DFT results

Formula & Symmetry & Case & Theory & Remark & Result & observed \\
\hline
La2MoO6 & I41/acd & - & r2SCANh & - & static permittivity 14 & - \\
Gd3RuN4 & Pmmm & - & r2SCAN & - & volume 14 Å³ per atom & - \\
BaPt2Cu(0001) & R-3m & - & r2SCAN & - & work function 1.8 eV & - \\
ordered CuGaSe1.5S0.5 & C2 & - & r2SCAN & - & shear modulus 34 GPa; Young's modulus 88 GPa & - \\
AgAlS2 & R3m & - & r2SCAN+rVV10 & - & net moment 0.0 μB per atom & - \\
Sc2CO & R-3m & - & r2SCAN & - & net moment 0.0 μB per atom & - \\
BaZn2Sb2(012) & Pnma & - & r2SCAN+rVV10 & - & surface energy 0.7 J/m² & - \\
ordered In0.5Ga0.5Te0.5Se0.5 & R3m & - & r2SCAN+rVV10 & - & density 5.41 g/cm³; energy above competing phases 29 meV/atom; cohesive energy 3.23 eV/atom & - \\
SrLaNiH5 & P21/m & - & Meep, on r2SCAN with the gap of HSE06 & - & wire-grid extinction ratio at 193 nm 29.2 dB; wire-grid transmittance at 193 nm 28 % & - \\
BiTeI & F-43m & (210) surface & r2SCAN+rVV10 & - & surface energy 0.2 J/m² & - \\
orthorhombic Bi4Ti3O12 & Aea2 & - & HSE06 & - & energy of formation -2.1 eV per atom & - \\
Ta6Nb4O7 & P4/mmm & - & PBEsol & - & energy of formation -1.7 eV per atom & - \\
Ni2Zr3S6 & R3c & - & r2SCAN+rVV10 & - & net moment 0.0 μB per atom & - \\
GaSb(BO3)2(10-14) & R-3 & - & r2SCAN+rVV10 & - & surface energy 0.4 J/m² & - \\
TlFeF4 & P21/m & - & r2SCAN+U, with HSE06's ε∞ & - & highest vibration at Γ, with the longitudinal shift 612 cm⁻¹; static birefringence 0.87 & - \\
Mg3MoO6 & R-3 & - & r2SCAN & - & volume 11 Å³ per atom & - \\
Ag2ZnSiTe4 & I-4 & - & HSE06+D3 & - & net moment 0.0 μB per atom & - \\
Th2N2S & P-3m1 & - & HSE06 & - & volume 19 Å³ per atom & - \\
ZnSc3N2 & P63/mmc & - & r2SCAN & - & energy of formation -1.5 eV per atom & - \\
SnS2 & Fd-3m & - & HSE06 with spin-orbit coupling & - & calculated band gap 2.0 eV & SnS2 (P-3m1): band gap 2.34 eV (indirect absorption edge at 5-300 K) \\
SrHfO3 & Pnma & - & r2SCAN & without LO-TO splitting & top optical phonon 814 cm⁻¹ & - \\
Mg7Si2Bi2 & Fd-3m & - & HSE06 & without spin-orbit coupling & calculated band gap 0.3 eV & - \\
GdAu3O6 & I41/a & gap: HSE06, wavelength: 589, thickness: 500 & r2SCAN with independent particles and HSE06's gap, at 589 nm & - & refractive index at 589 nm, if that lies below the direct gap 2.54; birefringence at 589 nm, if that lies below the direct gap 0.224 & - \\
Ti2CoCu & Fm-3m & - & r2SCAN, at 300 K with vibrations & - & volume at 300 K with vibrations by r2SCAN 14.03 Å³ per atom & - \\
MgVO3 & Cmcm & - & Boltzmann equation in the hybrid HSE06 & without scattering by spins & ratio of the best direction's lattice thermal conductivity to the worst's at 300 K by the Boltzmann equation in HSE06 1.31; lattice thermal conductivity in its worst direction at 300 K by the Boltzmann equation in HSE06 12.79 W/(m K); mean lattice thermal conductivity in HSE06 at 300 K 15.2 W/(m K) & - \\
VAsO3 & R-3 & - & r2SCAN+rVV10 & - & volume 13 Å³ per atom & - \\
Cs4CoTiO6 & Amm2 & start: r²SCAN & G₀W₀@r2SCAN & - & band gap by G0W0 from r2SCAN 3.16 eV; least direct gap within one spin by G0W0 from r2SCAN 3.16 eV; splitting of the conduction edge between the spins by G0W0 from r2SCAN 0.00 eV; splitting of the valence edge between the spins by G0W0 from r2SCAN 0.00 eV & - \\
MgBe4Se5(10-2) & P21 & - & r2SCAN+rVV10 & - & surface energy 0.6 J/m² & - \\
Ca2Si5N8 & Cc & temperature: 300 & Boltzmann equation in r2SCAN & - & mean lattice thermal conductivity at 300 K by the Boltzmann equation in r2SCAN 6.12 W/(m K); lattice thermal conductivity in its worst direction at 300 K by the Boltzmann equation in r2SCAN 4.51 W/(m K); ratio of the best direction's lattice thermal conductivity to the worst's at 300 K by the Boltzmann equation in r2SCAN 1.70; mean width of the phonons, as a share of their frequency, at 300 K by the Boltzmann equation in r2SCAN 1.26 %; share of the lattice thermal conductivity that is tunnelling between modes at 300 K by the Boltzmann equation in r2SCAN 11.25 % & - \\
MgPa2O6 & C2/c & - & HSE06 & - & net moment 0.0 μB per atom & - \\
Mo16S31 & R3m & - & DD-RSH-CAM with spin-orbit coupling & - & calculated band gap 1.0 eV & - \\
ZnAl4As4Se & R3m & temperature: 300 & Boltzmann equation in PET-MAD, on a structure that the potential relaxed and DFT didn't & - & mean lattice thermal conductivity at 300 K by the Boltzmann equation in a learned potential 23.73 W/(m K); lattice thermal conductivity in its best direction at 300 K by the Boltzmann equation in a learned potential 27.59 W/(m K); lattice thermal conductivity in its worst direction at 300 K by the Boltzmann equation in a learned potential 16.02 W/(m K); ratio of the best direction's lattice thermal conductivity to the worst's at 300 K by the Boltzmann equation in a learned potential 1.72; mean lattice thermal conductivity with one isotope of each element at 300 K by the Boltzmann equation in a learned potential 24.13 W/(m K); mean width of the phonons, as a share of their frequency, at 300 K by the Boltzmann equation in a learned potential 0.55 % & - \\